We ran HSE06+D3 on monoclinic Sn<sub>2</sub>PtS<sub>6</sub> in C2/m (biaxial ε<sub>∥</sub> = -1.5%, (001) plane) and found that its a is 13.16 Å, its length of lattice vector b is 3.554 Å, its c is 8.593 Å, its density is 5.350 g/cm3, its ⟨d<sub>NN</sub>⟩ is 2.446 Å and its shortest Sn–X distance (X in the first shell) is 2.529 Å. We ran r2SCAN on orthorhombic TaCoAg in Cmcm (under uniaxial strain of +0.8% in the [010] direction) and found that its a is 2.938 Å, its length of lattice vector b is 16.10 Å, its c is 3.901 Å, its density is 12.52 g/cm3, its ⟨d<sub>NN</sub>⟩ is 2.520 Å and its shortest Ag–X distance (X in the first shell) is 2.565 Å. When BaSrCo4O8 in P-3 is calculated with PBEsol, the a is 5.259 Å, the c is 8.121 Å, the density is 5.026 g/cm3, the ⟨d<sub>NN</sub>⟩ is 1.936 Å, the shortest Sr–X distance (X in the first shell) is 2.483 Å and the distance from Sr to its farthest first-shell neighbor is 2.483 Å. When orthorhombic La<sub>2</sub>CoO<sub>4</sub> in Cmce (ferromagnetic) is calculated with PBEsol, the a is 5.300 Å, the length of lattice vector b is 12.66 Å, the c is 5.393 Å, the density is 7.358 g/cm3 and the ⟨d<sub>NN</sub>⟩ is 2.130 Å. As measured, La2CoO4 (distorted K2NiF4 type, Cmce) has a = 3.896, c = 12.66 Å (pseudo-tetragonal cell, on the paper's own axes). When tetragonal Ta<sub>4</sub>TiNbFe<sub>2</sub> in P4/mmm is calculated with PBEsol, the a is 3.103 Å, the c is 12.87 Å, the density is 13.08 g/cm3 and the ⟨d<sub>NN</sub>⟩ is 2.688 Å. When trigonal Sr<sub>3</sub>ZnTaNbO<sub>9</sub> in P3m1 is calculated with HSE06, the a is 5.669 Å, the c is 6.981 Å, the density is 6.375 g/cm3 and the ⟨d<sub>NN</sub>⟩ is 2.124 Å. We ran HSE06 on open-framework elemental silicon (Si24) and found that its a is 3.822 Å, its length of lattice vector b is 10.68 Å, its c is 12.67 Å, its density is 2.164 g/cm3, its ⟨d<sub>NN</sub>⟩ is 2.337 Å and its shortest Si–X distance (X in the first shell) is 2.332 Å. Experiment gives Si (Cmcm) a = 3.818, b = 10.692, c = 12.637 Å (powder X-ray diffraction, on the paper's own axes) and a density of 2.163 g/cm³ (Si24). When trigonal Ba<sub>3</sub>Fe<sub>2</sub>PbO<sub>9</sub> in P-3m1 is calculated with r2SCAN, the a is 5.729 Å, the c is 7.035 Å, the density is 7.266 g/cm3 and the ⟨d<sub>NN</sub>⟩ is 2.138 Å. When tetragonal Zr<sub>4</sub>Pd<sub>4</sub>In<sub>2</sub>BiSb in I-4 (biaxial ε<sub>∥</sub> = +0.5%, (001) plane) is calculated with HSE06, the a is 6.391 Å, the c is 12.72 Å, the density is 8.636 g/cm3, the ⟨d<sub>NN</sub>⟩ is 2.737 Å, the shortest Bi–X distance (X in the first shell) is 2.783 Å and the distance from Bi to its farthest first-shell neighbor is 2.783 Å. We ran r2SCAN on tetragonal Ca<sub>2</sub>Ta<sub>2</sub>Ni<sub>11</sub>Pd in I4/mmm and found that its a is 5.336 Å, its c is 14.81 Å, its density is 9.400 g/cm3 and its ⟨d<sub>NN</sub>⟩ is 2.568 Å. We ran r2SCAN on tetragonal V<sub>3</sub>Pd<sub>2</sub>Pt in P4/mmm (under uniaxial strain of +2.4% in the [110] direction) and found that its a is 2.686 Å, its c is 11.65 Å, its density is 11.08 g/cm3, its ⟨d<sub>NN</sub>⟩ is 2.686 Å, its shortest V–X distance (X in the first shell) is 2.686 Å and its distance from V to its farthest first-shell neighbor is 2.745 Å. When orthorhombic UWB<sub>4</sub> in Cmmm (biaxial ε<sub>∥</sub> = +2%, (001) plane) is calculated with PBEsol, the a is 7.460 Å, the length of lattice vector b is 9.513 Å, the c is 3.532 Å, the density is 12.32 g/cm3, the ⟨d<sub>NN</sub>⟩ is 2.000 Å and the shortest U–X distance (X in the first shell) is 2.653 Å. We ran r2SCAN on monoclinic Sn<sub>4</sub>Ge<sub>2</sub>Se<sub>3</sub>Te<sub>3</sub> in P2/m (under 2 GPa) and found that its a is 7.285 Å, its length of lattice vector b is 4.233 Å, its c is 10.44 Å, its density is 6.395 g/cm3, its ⟨d<sub>NN</sub>⟩ is 2.939 Å and its shortest Te–X distance (X in the first shell) is 2.947 Å. When trigonal PtTl<sub>2</sub>F<sub>6</sub> in P-3m1 (under uniaxial strain of +1.5% in the [1-100] direction) is calculated with r2SCAN, the a is 6.015 Å, the c is 4.708 Å, the density is 8.167 g/cm3, the ⟨d<sub>NN</sub>⟩ is 2.166 Å, the shortest Tl–X distance (X in the first shell) is 2.887 Å and the distance from Tl to its farthest first-shell neighbor is 3.037 Å. When tetragonal Nb<sub>3</sub>Si<sub>2</sub> in P4/mbm (under 10 GPa) is calculated with r2SCAN, the a is 6.637 Å, the c is 3.440 Å, the density is 7.341 g/cm3, the ⟨d<sub>NN</sub>⟩ is 2.496 Å, the shortest Nb–X distance (X in the first shell) is 2.553 Å and the distance from Nb to its farthest first-shell neighbor is 2.643 Å. When famatinite Cu3SbS4 in I-42m is calculated with r2SCAN, the a is 5.370 Å, the c is 10.74 Å, the density is 4.724 g/cm3, the ⟨d<sub>NN</sub>⟩ is 2.307 Å, the shortest S–X distance (X in the first shell) is 2.287 Å and the distance from S to its farthest first-shell neighbor is 2.439 Å. Measurements on it find a = 5.384, c = 10.762 Å (tetragonal famatinite, ceramic, 300 K, powder XRD) and a density of 4.69 g/cm³ (famatinite, 299 K, X-ray cell volume). When trigonal PbCd<sub>2</sub>SeTe<sub>2</sub> in P3m1 (under 1 GPa) is calculated with HSE06, the a is 4.542 Å, the c is 23.97 Å, the density is 5.943 g/cm3, the ⟨d<sub>NN</sub>⟩ is 2.804 Å, the shortest Te–X distance (X in the first shell) is 2.786 Å and the distance from Te to its farthest first-shell neighbor is 3.234 Å. We ran r2SCAN on BaPbTa2O6 in P4/mmm (+1% biaxial strain in the (001) plane) and found that its a is 4.114 Å, its c is 8.122 Å, its density is 9.694 g/cm3, its ⟨d<sub>NN</sub>⟩ is 2.211 Å, its shortest Ta–X distance (X in the first shell) is 2.021 Å and its distance from Ta to its farthest first-shell neighbor is 2.057 Å. We ran HSE06+D3 on monoclinic NbOBr<sub>2</sub> (niobium oxydibromide) in C2/m and found that its a is 14.39 Å, its length of lattice vector b is 3.820 Å, its c is 6.996 Å, its density is 4.810 g/cm3, its ⟨d<sub>NN</sub>⟩ is 2.264 Å and its lattice angle β of the conventional cell is 105.2 °. When orthorhombic MnFeCo<sub>3</sub>Ni<sub>3</sub> in Cccm is calculated with r2SCAN, the a is 6.890 Å, the length of lattice vector b is 7.224 Å, the c is 7.187 Å, the density is 8.609 g/cm3, the ⟨d<sub>NN</sub>⟩ is 2.476 Å and the shortest Fe–X distance (X in the first shell) is 2.487 Å. When Ag4InGa in Cmcm (-0.5% biaxial strain in the (100) plane) is calculated with r2SCAN, the a is 8.673 Å, the length of lattice vector b is 10.94 Å, the c is 4.546 Å, the density is 9.488 g/cm3, the ⟨d<sub>NN</sub>⟩ is 2.786 Å and the shortest Ga–X distance (X in the first shell) is 2.650 Å. When monoclinic Y<sub>6</sub>GeTe<sub>3</sub>Se<sub>2</sub> in C2/m is calculated with PBEsol, the a is 7.171 Å, the length of lattice vector b is 12.41 Å, the c is 7.373 Å, the density is 6.134 g/cm3, the ⟨d<sub>NN</sub>⟩ is 2.877 Å and the lattice angle β of the conventional cell is 108.9 °. When orthorhombic germanium(II) telluride (under 2 GPa) is calculated with r2SCAN+rVV10, the a is 11.75 Å, the length of lattice vector b is 4.154 Å, the c is 4.154 Å, the density is 6.561 g/cm3, the ⟨d<sub>NN</sub>⟩ is 2.937 Å and the shortest Ge–X distance (X in the first shell) is 2.937 Å. When GeTe (R3m) at ambient pressure is measured, the density is 6.2 g/cm³ (approximate). We ran HSE06 on Cs3Au2I in C2/m (Immm order) and found that its a is 5.359 Å, its length of lattice vector b is 7.621 Å, its c is 16.13 Å, its density is 4.636 g/cm3 and its ⟨d<sub>NN</sub>⟩ is 3.753 Å. We ran HSE06 on orthorhombic BaSr<sub>2</sub>O<sub>3</sub> in Immm (atomic ordering with Immm symmetry) and found that its a is 3.721 Å, its length of lattice vector b is 5.293 Å, its c is 11.25 Å, its density is 5.406 g/cm3 and its ⟨d<sub>NN</sub>⟩ is 2.574 Å. We ran PBEsol on FeCo3Pt in P21/m (-1.5% biaxial strain in the (001) plane) and found that its a is 5.591 Å, its length of lattice vector b is 3.543 Å, its c is 5.805 Å, its density is 12.36 g/cm3, its ⟨d<sub>NN</sub>⟩ is 2.425 Å and its shortest Co–X distance (X in the first shell) is 2.372 Å. When orthorhombic Ti<sub>5</sub>CrMn<sub>6</sub> in Immm (under uniaxial strain of -1.5% in the [010] direction) is calculated with r2SCAN, the a is 4.168 Å, the length of lattice vector b is 5.782 Å, the c is 12.45 Å, the density is 6.872 g/cm3, the ⟨d<sub>NN</sub>⟩ is 2.489 Å and the shortest Ti–X distance (X in the first shell) is 2.491 Å. We ran r2SCAN on orthorhombic In<sub>3</sub>GaTe<sub>2</sub>S<sub>2</sub> in F222 (under 6 GPa) (remark: doubtful: the k-mesh, or the interpolation on it, may be too coarse) and found that its a is 6.849 Å, its length of lattice vector b is 10.39 Å, its c is 10.89 Å, its density is 6.289 g/cm3, its shortest Ga–X distance (X in the first shell) is 3.169 Å and its distance from Ga to its farthest first-shell neighbor is 3.425 Å. We ran PBEsol on tetragonal ScNb<sub>4</sub>Fe<sub>5</sub> in P4/mmm and found that its a is 3.026 Å, its c is 15.25 Å, its density is 8.275 g/cm3, its ⟨d<sub>NN</sub>⟩ is 2.606 Å, its shortest Nb–X distance (X in the first shell) is 2.558 Å and its distance from Nb to its farthest first-shell neighbor is 2.625 Å. When rhombohedral CdGeO<sub>3</sub> (cadmium metagermanate) in R-3c is calculated with PBEsol, the a is 5.279 Å, the c is 12.93 Å, the density is 7.440 g/cm3, the ⟨d<sub>NN</sub>⟩ is 1.974 Å, the shortest Ge–X distance (X in the first shell) is 1.921 Å and the distance from Ge to its farthest first-shell neighbor is 1.921 Å. In experiments on CdGeO3 (diopside type, C2/c), the density is 5.7 g/cm³ (direct density measurement). We ran r2SCAN on orthorhombic Ta<sub>2</sub>Zn in Fmmm (under uniaxial strain of +1% in the [010] direction) and found that its a is 3.537 Å, its length of lattice vector b is 4.358 Å, its c is 13.16 Å, its density is 13.99 g/cm3, its ⟨d<sub>NN</sub>⟩ is 2.786 Å and its shortest Ta–X distance (X in the first shell) is 2.786 Å. We ran HSE06+D3 on ScHSSe in Cmc21 and found that its a is 3.813 Å, its length of lattice vector b is 18.09 Å, its c is 5.073 Å, its density is 2.979 g/cm3 and its ⟨d<sub>NN</sub>⟩ is 2.004 Å.